{"compound": "B11 ZrAg", "space_group": "P4/nmm", "method": "r²SCAN+D4", "average volume per atom [Å³ per atom]": 19.9, "lab value": "volume 19.85 Å³/atom (diffraction)"}
{"compound": "platinum(IV) selenide (PtSe₂)", "space_group": "#164", "method": "B3LYP", "remark": "it relaxed far from the starting structure", "heat of formation [eV/atom]": -0.47}
{"compound": "Fe2P", "space_group": "P-62m", "method": "optB86b-vdW", "m_spin(Fe) [μ_B]": 2.15, "lab value": "ordered moment 0.92 μB (single crystal, for Fe, 77 K, polarized neutron diffraction at liquid-nitrogen temperature)"}
{"compound": "orthorhombic perovskite lanthanum gallium oxide", "method": "r²SCAN0", "remark": "of the electrons alone, at long wavelengths", "RI": 2.04, "refractive index anisotropy (Δn)": 0.0326}
{"compound": "Cr2O3", "space_group": "R-3c", "method": "PBE+U", "highest zone-centre mode frequency (LO/TO splitting included) [cm-1]": 688}
{"compound": "aluminium tungstate (Al₂W₃O₁₂)", "space_group": "#60", "method": "revPBE", "heat of formation [eV/atom]": -2.32}
{"compound": "half-Heusler TiPtSn", "space_group": "#216", "method": "BEEF-vdW", "heat of formation [eV/atom]": -0.73}
{"compound": "corundum-type dititanium trioxide", "method": "LAK", "heat of formation [eV/atom]": -3.16, "lab value": "formation enthalpy -1521 kJ/mol (trigonal, 298 K)"}
{"compound": "manganous bromide (MnBr₂)", "space_group": "#164", "method": "HSE06+D3", "remark": "D3 may have made this false; in its own antiferromagnetic order", "total magnetic moment per atom [μB/atom]": 0.00}
{"compound": "thorium monosulphide (ThS)", "space_group": "#225", "method": "BLYP", "heat of formation [eV/atom]": -1.79, "lab value": "formation enthalpy -94.5 kcal/mol (single crystal, 298 K)"}
{"compound": "CaTi2O4-type magnesium chromite", "method": "PBE", "calculated band-gap energy [eV]": 1.50, "lab value": "MgCr2O4 (Fd-3m): band gap 3.47 eV (nanostructure, UV-vis absorbance)"}
{"compound": "chromite (FeCr₂O₄)", "method": "r²SCAN", "remark": "in its own antiferromagnetic order", "total magnetic moment per atom [μB/atom]": 0.00, "lab value": "saturation moment per atom 0.1143 μB (powder)"}